Calculated properties

γ-TiCu (P4/nmm, no. 129), (100)-plane biaxial strain: -1.2% / optB88-vdW / density of states within about 0.2 eV of the Fermi level 0.616 states/eV per atom / mean Fermi velocity 3.849 10⁵ m/s / energy relative to the unstrained cell 2.344 meV/atom / mean in-plane stress, positive in tension -2.097 GPa
C54 TiSi2, (001)-plane biaxial strain: -3.6%, cell clamped out of plane / r²SCAN / lowest optical phonon at the zone centre (negative if imaginary) 205.6 cm⁻¹
Ga2 S8 Zn5 (I-4m2, no. 119) / r²SCAN / hole mass (harmonic mean over directions) 0.541 m_e
F6 Fe1 In1 (R-3, no. 148) / r²SCAN (remark: not the ground state) / electron effective mass 4.49 electron masses
B1 InN, (110)-plane biaxial strain: -1.6% / GFN1-xTB (tight binding) (remark: without LO-TO splitting) / highest zone-center phonon 291 cm⁻¹; vs measured: InN (F-43m): highest zone-centre phonon = 457 cm⁻¹ (film, Raman scattering)
Al4 Ga1 In1 P6 (P3m1, no. 156) / r²SCAN / lowest optical phonon at the zone centre (negative if imaginary) 47.03 cm⁻¹ / mean lattice thermal conductivity at 300 K 37.54 W/(m K) / lattice thermal conductivity across the c axis at 300 K 47.85 W/(m K) / mean lattice thermal conductivity at 300 K with a single isotope of each element 37.87 W/(m K)
Al1 Pd1 Rh1 Zr1 (F-43m, no. 216) / r²SCAN / volume 16.1 Å³ per atom
MgAg2Al2 (C2/m), +2.4% biaxial strain in the (001) plane / r²SCAN / lowest optical phonon at the zone centre (negative if imaginary) 67.16 cm⁻¹
Pd1 Si2 Ti1 (Pmn2_1, no. 31) / rSCAN (remark: doubtful: it includes the strain energy of another functional's geometry) / formation energy -0.49 eV per atom
Mn1 S2 Zn1 (P-4m2, no. 115), keeping the MnZnSe2 lattice / r2SCAN+rVV10 / magnetic moment 0.00 μB per atom
Ti2FeIr2CuGa2 (P-4m2) / HSE06 / calculated band gap 0.00 eV
FeN (I4/mmm) / r²SCAN / magnetic moment 0.00 μB per atom
Be1 F1 H1 (I2_12_12_1, no. 24) / r²SCAN / volume 10.4 Å³ per atom
S2 Se2 Sn5 Te1 (R3m, no. 160), (10-10)-plane biaxial strain: +2.4%, cell clamped out of plane / HSE03 / mean in-plane stress, positive in tension 1.657 GPa
As4 Hg1 Mg1 Si2 (I-4, no. 82) / PET-OMat-S (machine-learned potential) / volume 24.5 Å³ per atom
Ga2 Ru1 (Fddd, no. 70) / PBEsol / volume 13.9 Å³ per atom
Mg3NSb (Pm-3m) / LDA / calculated smallest direct gap 0.893 eV; vs measured: Mg3NSb (Pm-3m): smallest direct gap = 1.3 eV (film, 295 K, optical absorption onset)
Al2 As4 Ga3 P1 (R3m, no. 160), -1.6% uniaxial strain parallel to [11-20] / PET-OMat-S+D3(BJ) (machine-learned potential) / energy relative to the unstrained cell 2.031 meV/atom / uniaxial stress, positive in tension -1.821 GPa
Co2 Mg1 O6 Sr3 (C2, no. 5) / HSE06 (remark: not the ground state) / formation energy -2.31 eV per atom
Se1 Tl2 (P-3m1, no. 164), keeping the In2Se lattice / HSE03 / calculated band gap 0.00 eV
Na1 O2 Rb5 Te1 (P4/mmm, no. 123) / PBEsol (remark: doubtful) / static dielectric constant 8.4
Ca1 O4 Sr3 (Pm-3m, no. 221) / WC / calculated smallest direct gap 3.238 eV
GaVO4 (I41/a) / HSE06 (remark: doubtful: it relaxed to a cell whose proportions differ from the given one's by over 8%) / calculated band gap 4.05 eV
Br4 Cs3 Fr2 H1 (Cm, no. 8) / r²SCAN / calculated band gap 3.23 eV